Calculated properties

compound  space group  system  functional  remark  result  observed
Zr₅Ge₃B  No. 193  -  PBEsol, Reuss's bound at 300 K  -  bulk modulus in the Reuss approximation at 300 K calculated with the PBEsol functional 135.8 GPa  -
NaGe₂H₃O  No. 166  -  r²SCAN+rVV10  -  effective mass of electrons 0.10 m0  -
BiBrF2  P21/m  -  r²SCAN+rVV10  -  highest zone-centre vibrational wavenumber excluding the longitudinal-optical (LO) shift 430 cm^-1; frequency of the most intense Raman mode in the 120–400 cm⁻¹ range 163 cm^-1; differential Raman cross-section per unit volume of the most intense peak between 120 and 400 cm⁻¹ 85.1 10⁻⁹ per cm and steradian; total Raman dS/dΩ (non-LO modes, 120–400 cm⁻¹) 202.6 10⁻⁹ per cm and steradian; area of the dominant Raman band in the 120–400 cm⁻¹ window normalised to the whole-spectrum area 0.0 %  -
lanthanum vanadium nitride (LaVN₃)  No. 1  -  HSE06  -  calculated lowest direct bandgap 2.01 eV  -
BaGeB₂O₆  No. 148  -  r2SCAN  -  crystal density 4.63 g/cm3; energy above the convex hull of competing phases 30 meV atom⁻¹; E_coh 6.11 eV per atom  -
CsAuP  Cmce  -  r²SCAN+rVV10  -  formation enthalpy -0.59 eV per atom  -
Y-Pt-Al compound YPtAl  No. 62  -  r2SCAN  -  spectral width of the hyperbolic region 0.00 eV; C* (CIE L*C*h) 4; CIE L* 76; red–green coordinate a* 4; yellowness (b*) 1; lowest plasma energy E_p over electric-field directions 2.86 eV  -
Hg₃AsS₄Cl  No. 159  -  r²SCAN+rVV10  -  total magnetic moment per atom 0.00 μ_B/atom  -
CaBaH₂I₂  No. 99  -  rev-vdW-DF2  -  crystal density 4.61 g/cm3; energy above the convex hull of competing phases 64 meV atom⁻¹  -
LiPSe₂  No. 7  -  HSE06  -  calculated band gap E_g 1.26 eV  -
K2BiH  Pnma  -  G0W0 with spin-orbit coupling  -  calculated band gap E_g 1.53 eV  -
Ti-Cu-Ga compound TiCuGa  No. 187  -  r2SCAN  -  largest site-resolved magnetic moment 0.40 μ_B; μ_0M 0.00 T; magnitude of the spin polarisation P at the Fermi energy 0.0 %; energy of the lowest non-ferromagnetic order relative to the ferromagnetic state -9 meV per magnetic atom  -
LiNd3SiSe4S3  P63  -  HSE06  4f levels left out  calculated lowest direct bandgap 3.26 eV  -
Mo-Pd-Pt compound MoPd₄Pt₄  No. 139  -  r2SCAN  -  formation enthalpy -0.16 eV per atom  -
Ruddlesden–Popper Nb₂SrLi₂O₇  No. 139  -  r2SCAN  -  cell volume per atom 11.8 Å³/atom  volume 11.76 Å³/atom (diffraction)
calcium bismuth bromide (CaBi₂Br₂)  No. 164  -  r²SCAN+rVV10  -  total magnetic moment per atom 0.00 μ_B/atom  -
Mg-Hg compound Mg₃Hg  No. 194  -  r²SCAN+rVV10  -  total magnetic moment per atom 0.00 μ_B/atom  -
CaCs₂SiTe₄  No. 70  -  r²SCAN+rVV10  -  shear modulus G 5.2 GPa; elastic modulus 13.6 GPa  -
Ba-Ca-Sn compound BaCaSn  No. 62  -  HSE06  -  calculated band gap E_g 0.61 eV  -
PrRu2B2  Fddd  -  PBEsol, Reuss's bound at 300 K  -  bulk modulus in the Reuss approximation at 300 K calculated with the PBEsol functional 181 GPa  -
CdZr(AsO4)2  I-4m2  -  HSE06 with spin-orbit coupling  -  HSE06 VBM valley splitting 0.000 meV  -
cesium bismuth sulfide (CsBiS₂)  No. 166  -  r2SCAN  -  r2SCAN electronic dielectric constant 7.01  -
nickel telluride (NiTe₂)  No. 15  non-spin-polarized  r²SCAN+rVV10  -  cell volume per atom 28.6 Å³/atom  NiTe2 (P-3m1): volume 22.94 Å³/atom (diffraction)
Tm3W2O3S4Cl3  P3  -  vdW-DF-cx  -  cell volume per atom 18.9 Å³/atom  -